First-principles data

| compound | space group | case | functional | remark | cell volume per atom [A^3/atom] | experiment |
|---|---|---|---|---|---|---|
| Cu2InAlO4 | P-3m1 | - | GGA-PBE | - | 12.2 | - |
| Pt2SnTe6 | P-3m1 | -2% uniaxial strain along [1-100] | PBE+D3(BJ)-ATM | - | 26.1 | - |
| TiPdSi4 | R-3m | - | PET-OMat-S (machine-learned potential) | - | 16.2 | - |
| HfO2 | Pca21 | - | GGA-PBEsol | - | 10.9 | HfO2 (P21/c): volume 11.53 Å³/atom (diffraction) |
| ordered Cd0.75Hg0.25Se | R-3m | - | PET-OMat-S (machine-learned potential) | - | 24.0 | - |
| Pt3Fe5 | P4mm | at 12 GPa | CHGNet 0.3.0 (machine-learned potential) | - | 12.0 | - |
| gadolinium aluminate | P3m1 | - | DFT-LDA | - | 11.7 | GdAlO3 (Pnma): volume 10.38 Å³/atom (295 K, diffraction) |
| InCuGa2O4 | P-6m2 | -1.6% biaxial strain in the (10-10) plane | GGA-PBEsol | - | 11.6 | - |
| InGa3O6 | R3 | +3% biaxial strain in the (0001) plane | PET-OMAD-S+D3(BJ) (machine-learned potential) | - | 10.6 | - |
| beta-quartz silica | - | +0.5% uniaxial strain along [11-20] | Tersoff (force field) | - | 14.3 | unstrained SiO2 (P6222): volume 13.23 Å³/atom (diffraction) |
| zincblende boron phosphide | F-43m | -3% biaxial strain in the (111) plane | GGA-PBE | - | 11.1 | unstrained BP (F-43m): volume 11.77 Å³/atom (diffraction) |
| CuGaCl4 | Cmmm | at 6 GPa | MACE-MPA-0 (machine-learned potential) | - | 19.4 | CuGaCl4 (P-42c) at ambient pressure: volume 24.90 Å³/atom (288 K, diffraction) |
| ordered VSe0.5S0.5 | Pmmn | - | GGA-PBEsol | - | 14.1 | - |
| rhombohedral germanium selenide | - | - | GGA-PBEsol | - | 21.7 | GeSe (Pnma): volume 22.91 Å³/atom (diffraction) |
| MgScGe2 | Amm2 | +0.8% biaxial strain in the (001) plane | PET-OMAD-S (machine-learned potential) | - | 19.0 | - |
| Sn2AsBr | Amm2 | - | DFT-LDA | - | 26.0 | - |
| rock-salt YN | Fm-3m | - | GGA-PBEsol | - | 14.3 | volume 14.50 Å³/atom (diffraction) |
| murdochite-type Ni6MnO8 | - | -1.5% uniaxial strain along [110] | MACE-MPA-0 (machine-learned potential) | not the ground state | 10.1 | unstrained Ni6MnO8 (Fm-3m): volume 9.60 Å³/atom (diffraction) |
| L12 NbRu3 | - | at 7.5 GPa | GGA-PBEsol | - | 13.9 | - |
| ordered NiGe0.5Si0.5 | P2_1 | -1% biaxial strain in the (001) plane | PET-OMat-S (machine-learned potential) | - | 12.3 | - |
| Hf3TiNb2N6 | P-3m1 | - | GGA-PBEsol | - | 10.7 | - |
| ordered In0.5Ga0.5Se | I222 | -1% uniaxial strain along [010] | MACE-MPA-0 (machine-learned potential) | - | 26.6 | - |
| indium oxyfluoride | Fddd | - | PET-OMat-S (machine-learned potential) | - | 13.2 | volume 12.48 Å³/atom (diffraction) |
| ordered In0.8Ga0.2Bi | R3m | +1.5% biaxial strain in the (0001) plane | PBE+D3(BJ) | - | 38.4 | - |
| Cu2NCl | P4_2 | - | GGA-PBE | - | 16.9 | - |
| niobium disilicide | Fm-3m | - | MACE-MPA-0 (machine-learned potential) | - | 18.7 | NbSi2 (P6222): volume 14.60 Å³/atom (diffraction) |
| MnP-type chromium phosphide | - | -3% biaxial strain in the (100) plane | PET-OMat-S (machine-learned potential) | - | 11.7 | unstrained CrP (Pnma): volume 12.47 Å³/atom (diffraction) |
| EuAu2Sn | Fm-3m | - | MACE-MPA-0 (machine-learned potential) | - | 23.3 | - |
| NiIn2 | I4/mmm | - | GGA-PBEsol | - | 18.3 | - |
| In4Te2SeS | P3m1 | +0.5% uniaxial strain along [11-20] | PET-OMat-S+D3(BJ) (machine-learned potential) | - | 31.6 | - |
| Y2InGaO6 | P-6m2 | at 1.5 GPa | PET-OMAD-S (machine-learned potential) | - | 13.1 | - |
| InGaAl2P4 | P3m1 | - | PET-OMat-S (machine-learned potential) | - | 22.2 | - |